Simulation summary

Q: What does DFT (r2SCAN) give for Ag replacing Pt (Ag_{Pt}) in tetragonal H4 Pt1 Sr2 (space group I4/mmm) (1/5 substitution)?
A: The unit cell dimension a is 3.840 angstrom, the unit-cell parameter c is 14.19 angstrom, the doped-site bond distance d_avg, averaged over the 2 nearest neighbours is 1.674 angstrom and the relative change in mean atomic volume is 1.809 %.

Q: What does DFT (LDA) give for tetragonal Mg5 Zn4 (space group I4/mmm)?
A: The near-Fermi-level density of states (DOS, window half-width ≈ 0.4 eV) is 0.357 states/eV per atom.

Task: estimate the DFT-PBEsol result for a neutral Sn-site vacancy (V_{Sn}) in tetragonal Al1 Pt9 Sn2 (space group P4/mmm) (24-atom simulation cell, with respect to the elemental phases).
Answer: energy of formation 3.0 eV

Task: estimate the DFT (LDA) result for trigonal Hf1 Pd3 Se1 Te7 (space group P3m1).
Answer: near-Fermi-level density of states (DOS, window half-width ≈ 0.4 eV) 0.455 states/eV per atom

Task: estimate the DFT (r2SCAN) result for the (1 1 0) surface plane of tetragonal Ta1 Ti8 (space group I4/mmm) (slab thickness = 12.2 Å).
Answer: mean nearest-neighbour distance 2.823 angstrom, height difference between the highest and lowest nuclei in the film 10.06 angstrom and closest atom–atom distance 2.776 angstrom

Q: What does hybrid DFT (HSE06) give for a (110)-oriented film of Fe1 Ni1 Ti4 (≈8 Å thick, Fe → Co substitution at the outermost Fe sites)?
A: The theoretical electronic band gap is 0.0 eV.

Q: What does DFT-PBEsol give for the (11-20) surface plane of trigonal In3 P1 Sb2 (space group P-3m1) (slab thickness = 4.0 Å)?
A: The mean nearest-neighbour distance is 2.673 angstrom, the height difference between the highest and lowest nuclei in the film is 3.605 angstrom and the closest atom–atom distance is 2.561 angstrom.

Task: estimate the hybrid DFT (HSE06) result for Al replacing Ga (Al_{Ga}) in α-CuGaO2 (25% Al-doped).
Answer: theoretical widest gap in the density of states around EF 2.700 eV and theoretical energy separation between the highest filled and lowest empty states 2.700 eV
When undoped CuGaO2 (R-3m) is measured, the band gap is 2.55 eV (powder, optical absorption).

Task: estimate the hybrid DFT (HSE06) result for Cu replacing Mg (Cu_{Mg}) in rhombohedral La2 Mg1 Mn1 O6 (space group R-3) (1/4 substitution) (remark: doubtful).
Answer: theoretical widest gap in the density of states around EF 2.243 eV

Task: estimate the DFT (r2SCAN) result for the (11-20) surface plane of trigonal Al3 Cu1 Pd2 (space group P-3m1) (slab thickness = 4.3 Å).
Answer: mean nearest-neighbour distance 2.567 angstrom, height difference between the highest and lowest nuclei in the film 2.155 angstrom and closest atom–atom distance 2.560 angstrom

Task: estimate the DFT (r2SCAN) result for Al replacing Ga (Al_{Ga}) in hexagonal Ag3 Ca1 Ga2 (space group P6/mmm) (1/12 substitution).
Answer: energy of substitution -0.1 eV

Task: estimate the PET-MAD-S 1.6 (machine-learned potential) result for monoclinic Au1 Nb4 (space group C2/m).
Answer: Hill shear modulus 43.49 GPa, Hill-averaged Young's modulus 119.1 GPa, Poisson's ratio νH in the Hill approximation 0.369, longitudinal wave velocity of the polycrystalline aggregate 4.471 km/s, shear sound speed (polycrystalline) 2.036 km/s and Debye temperature ΘD from the average sound velocity 260.7 K

Task: estimate the DFT (r2SCAN) result for Ta5Mo (space group C2/m).
Answer: mean atomic volume 18 Å3/atom

Task: estimate the hybrid DFT (HSE06) result for the (1 1 0) surface plane of orthorhombic Na1 O1 (space group Cmce) (slab thickness = 4.3 Å).
Answer: electron affinity 1.0 eV

Task: estimate the OFR2 result for Ca2Pd3Sb4 (space group I4/mmm).
Answer: near-Fermi-level density of states (DOS, window half-width ≈ 0.4 eV) 0.407 states/eV per atom

Q: What does DFT (r2SCAN) give for orthorhombic Co1 H3 Sc1 (space group Cmcm)?
A: The enthalpy of formation is -0.5 eV per atom.

Q: What does r2SCAN+rVV10 give for the (0 1 0) surface plane of orthorhombic Co2 La1 Zn5 (space group Immm) (slab thickness = 3.6 Å)?
A: The work function φ is 4.0 eV.

Q: What does DFT (r2SCAN) give for the (1 0 0) surface plane of tetragonal Cu2 Mg1 S4 Si1 (space group I-42m) (slab thickness = 8.1 Å)?
A: The theoretical smallest direct gap is 1.168 eV.
Measurements on bulk Cu2 Mg1 S4 Si1 (Pmn21) find an optical gap of 3.2 eV (at an unstated temperature, by diffuse reflectance).

Task: estimate the DFT (r2SCAN) result for the (10-10) surface plane of hexagonal Cr1 Ge1 Zr1 (space group P-62m) (slab thickness = 11.7 Å).
Answer: magnetization M 0.8 μB per atom

Task: estimate the DFT (LDA) result for the (1 0 0) surface plane of tetragonal Hf1 Ni1 Ru1 Si2 (space group I-4m2) (slab thickness = 5.7 Å) (remark: doubtful: it includes the strain energy of another functional's geometry).
Answer: surface energy σ 2.6 J m⁻²

Task: estimate the DFT-PBEsol result for the (1 0 0) surface plane of tetragonal Cu2 S4 Si1 Sr1 (space group I-42m) (slab thickness = 15.3 Å).
Answer: electron affinity 3.4 eV

Q: What does r2SCAN+D3(BJ)-ATM give for the (0 1 0) surface plane of orthorhombic Cu2 S3 Si1 (space group Fdd2) (slab thickness = 16.5 Å) (remark: doubtful: the result may owe much to the strain of another method's geometry)?
A: The theoretical electronic band gap is 1.2 eV.
In the lab, bulk Cu2 S3 Si1 (phase not stated) shows a band gap of 2.56 eV.

Q: What does PBEsol+DMFT give for Fe replacing Co (Fe_{Co}) (site 1 of 2) in tetragonal Co3 Mo1 (space group I4/mmm) (16.7% Fe-doped)?
A: The largest persistent d-electron local moment in the paramagnet is 1.405 Bohr magnetons and the largest instantaneous d-shell moment m_inst is 2.169 Bohr magnetons.

Task: estimate the DFT (LDA) result for MgCd2HgTe4 (space group I-4).
Answer: theoretical electronic band gap 0.6 eV

Task: estimate the DFT-PBEsol result for Sn substituting for Pt in L12 TiPt3 (space group Pm-3m) (1 in 24).
Answer: energy of substitution 1.9 eV

Task: estimate the DFT (r2SCAN) result for the (100) surface of SrAg2GaGe (space group I4mm) (9.0 Å film) (remark: doubtful: it includes the strain energy of another functional's geometry).
Answer: surface energy σ 0.9 J m⁻²

Q: What does DFT-PBEsol give for a sodium-on-scandium substitution in scandium monotelluride (space group No. 194) (1-in-16 replacement)?
A: The near-Fermi-level density of states (DOS, window half-width ≈ 0.4 eV) is 0.573 states/eV per atom.

Q: What does hybrid DFT (HSE06) give for S replacing Sb (S_{Sb}) in tetragonal Al2 P1 Sb1 (space group I-42d) (1/10 substitution)?
A: The theoretical widest gap in the density of states around EF is 1.743 eV and the theoretical energy separation between the highest filled and lowest empty states is 0.000 eV.

Q: What does DFT-PBEsol give for the (10-10) surface plane of rhombohedral Ag2 Au1 Ga1 La4 (space group R-3m) (slab thickness = 7.6 Å)?
A: The near-Fermi-level density of states (DOS, window half-width ≈ 0.2 eV) is 1.073 states/eV per atom.

Q: What does MS0 give for the (1 0 0) surface plane of tetragonal Br5 Fr4 Tl1 (space group I4) (slab thickness = 11.3 Å)?
A: The ionization energy is 5.4 eV.

Q: What does hybrid DFT (HSE06) give for Ga replacing Sn (Ga_{Sn}) (site 2 of 2) in trigonal Ca9 O2 Sn3 (space group P-3m1) (1/6 substitution) (remark: doubtful: the k-mesh, or the interpolation on it, may be too coarse)?
A: The theoretical widest gap in the density of states around EF is 0.261 eV, the theoretical energy separation between the highest filled and lowest empty states is 0.000 eV, the total magnetic moment per cell is 0.500 Bohr magnetons and the maximum spin magnetic moment on a single atom is 0.051 Bohr magnetons.

Task: estimate the DFT (r2SCAN) result for As replacing O (As_{O}) (next to 1 V) in orthorhombic Fe1 O4 V1 (space group Imma) (1/16 substitution).
Answer: total magnetic moment per cell 3 Bohr magnetons and maximum spin magnetic moment on a single atom 3.900 Bohr magnetons